Task: estimate the GFN1-xTB (tight binding) result for Ti (space group P6/mmm) (+1% uniaxial strain along [0001], other dimensions held).
Answer: energy relative to the unstrained cell 2.059 meV/atom and uniaxial stress, positive in tension 2.344 GPa

Task: estimate the r²SCAN result for Ga8Si3GeO4 (space group #5) (+3% biaxial strain in the (100) plane).
Answer: volume 17.4 Å³ per atom

Experiment gives C2N2S (Pbca) a volume of 18.88 Å³/atom (diffraction).
Task: estimate the rVV10 result for C2N2S (space group #64).
Answer: volume 19.2 Å³ per atom

Q: What does PBEsol give for the silver zinc iodide Ag2ZnI4 (space group #39)?
A: The electron effective mass is 0.22 electron masses.

Q: What does EAM (force field) give for Co2Pt4AuCu intermetallic (space group #99) (+3% biaxial strain in the (110) plane)?
A: The volume is 13.9 Å³ per atom.

Q: What does MS-B86bl give for Pt8Cu intermetallic (space group #139) (remark: doubtful: it includes the strain energy of another functional's geometry)?
A: The formation energy is -0.05 eV per atom.

Q: What does MACE-MPA-0 (machine-learned potential) give for Sc12AlSn3 intermetallic (space group #123)?
A: The formation energy is -0.38 eV per atom.

Q: What does PBEsol give for the manganese palladium antimonide MnPd2Sb (space group #225) (on the lattice of MnNi2Sb)?
A: The mean distance to the nearest neighbour is 2.585 Å and the mean distance from the Pd site to its 8 nearest neighbours is 2.585 Å.

Task: estimate the PBEsol result for Mg3LaPr2Ag3 intermetallic (space group #38).
Answer: volume 24.5 Å³ per atom

Q: What does HISS+SOC give for Cs2K4I5Br (space group Amm2)?
A: The electron effective mass is 0.36 electron masses.

Q: What does MS2 give for the yttrium scandium indium nitride YScInN3 (space group #44) (+0.75% uniaxial strain along [001]) (remark: doubtful)?
A: The hole mass (harmonic mean over directions) is 0.621 m_e.

Q: What does HSE06 give for a two-dimensional structure of hafnium zirconium selenide Hf4ZrSe10?
A: The calculated band gap is 1.37 eV.

Task: estimate the HSE06 result for K2InAsI6 (space group #146).
Answer: volume 43.8 Å³ per atom

Task: estimate the EAM (force field) result for Fe3Pd8 intermetallic (space group #12) (remark: without LO-TO splitting).
Answer: highest zone-center phonon 224 cm⁻¹

Q: What does MACE-MPA-0 (machine-learned potential) give for HoSb2O4Cl (space group #123)?
A: The volume is 15.5 Å³ per atom.

Task: estimate the r2SCAN-L result for B13O2 (space group R-3m).
Answer: volume 7.4 Å³ per atom

Task: estimate the rSCAN result for BaNbP2O8 (space group P-3m1) (+2.25% shear strain between [0001] and [1-100]) (remark: doubtful: a missing or small moment may come from starting with too little spin, or none).
Answer: calculated band gap 0.00 eV

Task: estimate the HSE06+D3(BJ) result for Te3Se4 (space group #12) (remark: doubtful: it includes the strain energy of another functional's geometry).
Answer: formation energy 0.13 eV per atom

Q: What does PBEsol give for Cu6SiO8 (space group #225) (at 6 GPa)?
A: The volume is 11.5 Å³ per atom.

Q: What does r²SCAN give for γ-Fe (-1.5% uniaxial strain along [110], other dimensions held) (remark: doubtful: the cells may be in different spin or electronic states, so their differences needn't come from the stated change)?
A: The shortest distance from Fe to its first shell of neighbours is 2.540 Å.

Q: What does HSE06 give for TaCu2Al intermetallic (space group #194)?
A: The density of states within about 0.2 eV of the Fermi level is 0.181 states/eV per atom.

Task: estimate the MACE-MPA-0 (machine-learned potential) result for Mo2Nb2CN (space group #156).
Answer: volume 13.1 Å³ per atom

Q: What does PBEsol give for Mn4GaSn intermetallic (space group #65)?
A: The volume is 12.5 Å³ per atom.

Task: estimate the rVV10 result for beta-KrF2 (at 8 GPa).
Answer: volume 16.0 Å³ per atom